Calculated properties

At the r2SCAN+U+rVV10 level, MoFeI4Cl [C2/m] shows a net magnetization of 0.00 μB per atom. In experiments on BeAl2O4 (Pnma), the volume is 8.14 Å³/atom (diffraction). At the r2SCAN meta-GGA level, BeAl2O4 [P-3m1] shows a volume per atom of 8.2 Å³ per atom. According to r2SCAN meta-GGA, TaNaTeO6 [P21] has a volume per atom of 12.2 Å³ per atom. At the r2SCAN meta-GGA level, Mg3EuLa2 [P-3m1] shows a compression modulus of 30 GPa. According to r2SCAN+rVV10, Fe3GeO6 [R3] (remark: the magnetic order is undecided) has a maximum local moment m_max of 3.75 Bohr magnetons, a magnetic polarization J of 0.00 T and a magnetic energy difference ΔE = E_other − EFM (lowest-energy other order) of -117 meV per magnetic atom. At the r2SCAN meta-GGA level, BaPd2P2 [P4/mmm] shows a computed electronic band gap of 0.00 eV. According to r2SCAN meta-GGA, NaLi3Pt2Bi2 [Pmm2] has a density of 9.74 g/cm3, a crystal binding energy relative to isolated atoms of 3.21 eV atom⁻¹ and a N(EF) of 0.33 per eV per atom. At the DFT (PBE) level, Be2Ni [I4/mmm] shows a formation energy per atom of -0.32 eV atom⁻¹. At the r2SCAN meta-GGA level, VLiO2F2 [P21/c] shows a density of 3.43 g/cm3, an energy above the lowest-energy combination of other phases of -4 meV atom⁻¹ and a crystal binding energy relative to isolated atoms of 5.12 eV atom⁻¹. At the HSE06 hybrid DFT level, CoPS [Pca21] shows a computed minimum vertical gap between the valence and conduction bands of 2.58 eV. According to r2SCAN+U, Fe2O(BO3) [P21/c] has a computed minimum vertical gap between the valence and conduction bands of 0.95 eV. According to r2SCAN meta-GGA, ThRh2Si2 [I4/mmm] has a volume per atom of 17.1 Å³ per atom. According to r2SCAN+U, Ni9O8F2 [C2/m] has a density of 6.29 g/cm3 and an energy above the lowest-energy combination of other phases of 40 meV atom⁻¹. At the r2SCAN meta-GGA level, AuMgCl3 [Pnma] shows a formation energy per atom of -1.38 eV atom⁻¹. According to r2SCAN meta-GGA, MnRu2Sb [P4/mmm] has a formation energy per atom of -0.14 eV atom⁻¹. At the r2SCAN+U+rVV10 level, Mn2NaRbO4 [P21] shows a density of 4.47 g/cm3 and an energy above the lowest-energy combination of other phases of 89 meV atom⁻¹. According to r2SCAN meta-GGA, Pm2O3 [R-3c] has a formation energy per atom of -3.66 eV atom⁻¹. According to r2SCAN+U, rubidium hexafluorozirconate [P-3m1] has a density of 4.03 g/cm3. According to r2SCAN+U, CuCrO5P [C2/c] has a maximum local moment m_max of 2.43 Bohr magnetons, a magnetic polarization J of 0.28 T and a magnetic energy difference ΔE = E_other − EFM (lowest-energy other order) of -33.9 meV per magnetic atom. At the r2SCAN+U level, FeLaNaO4 [P4/nmm] (remark: the magnetic order is undecided) shows a maximum local moment m_max of 3.23 Bohr magnetons, a magnetic polarization J of 0.52 T, an unsigned degree of spin polarisation at EF of 100 % and a magnetic energy difference ΔE = E_other − EFM (lowest-energy other order) of 2.1 meV per magnetic atom. At the r2SCAN meta-GGA level, Mn4C [Pm-3m] shows a compression modulus of 102 GPa. At the r2SCAN+U level, V2Cr2O7 [P-1] shows a density of 4.82 g/cm3 and an energy above the lowest-energy combination of other phases of 7 meV atom⁻¹. According to G0W0@r2SCAN, BaP2N4 [P6322] (start: r²SCAN) has a lowest direct Eg^QP (G0W0 from r2SCAN) of 4.77 eV and a r2SCAN-based G0W0 direct–fundamental gap difference of 0.19 eV. According to DFT (PBE), Co2MoV [Fm-3m] (remark: metallic, and in good metals electrons carry most of the heat) has a Debye average elastic wave velocity (vm) of 2.56 km/s, a fastest elastic wave speed in any crystal direction of 6.55 km/s, a minimum sound velocity over all directions of 1.23 km/s, a Zac (polycrystalline) of 49.0 MRayl and a κ_min (Cahill, 300 K) of 0.93 W/m-K. According to r2SCAN+rVV10, BiAuBr6 [P-1] has a density of 5.93 g/cm3, an energy above the lowest-energy combination of other phases of 15 meV atom⁻¹ and a crystal binding energy relative to isolated atoms of 2.40 eV atom⁻¹. According to r2SCAN meta-GGA, Sr3Ni3MoF24 [R3m] (no spin) has a density of 3.12 g/cm3 and a crystal binding energy relative to isolated atoms of 4.13 eV atom⁻¹. According to r2SCAN meta-GGA, CoFeAs [P-62m] has a net magnetization of 0.00 μB per atom. According to r2SCAN meta-GGA, ZnSr2As2 [Pmmn] has a density of 4.78 g/cm3, an energy above the lowest-energy combination of other phases of -61 meV atom⁻¹ and a crystal binding energy relative to isolated atoms of 3.31 eV atom⁻¹. According to r2SCAN meta-GGA, LiScZrO4 [Pca21] has a density of 4.20 g/cm3, an energy above the lowest-energy combination of other phases of 82 meV atom⁻¹ and a crystal binding energy relative to isolated atoms of 6.61 eV atom⁻¹. According to HSE06 hybrid DFT, AgFeNa2As2 [P-4m2] has a computed minimum vertical gap between the valence and conduction bands of 1.03 eV. In experiments on MnRbAs (P4/nmm), the volume is 26.02 Å³/atom (diffraction). According to r2SCAN meta-GGA, MnRbAs [P4/nmm] has a volume per atom of 26.8 Å³ per atom. According to r2SCAN meta-GGA, Ag2Tl5Li3O10 [C2/m] has a formation energy per atom of -0.92 eV atom⁻¹.